Computed values

* ordered ZnS0.5Te0.5 (P3m1): PBEsol cell volume per atom 23.5 A^3/atom
* hexagonal MoP, at a pressure of 8 GPa: r2SCAN cell volume per atom 14.0 A^3/atom; vs measured: MoP (P-6m2) at ambient pressure: volume = 14.35 Å³/atom (diffraction)
* KYSe2 (R-3m): PBEsol cell volume per atom 28.1 A^3/atom
* CdSe (P63/mmc): revTPSS cell volume per atom 23.2 A^3/atom; vs measured: CdSe (P63mc): volume = 28.05 Å³/atom (diffraction)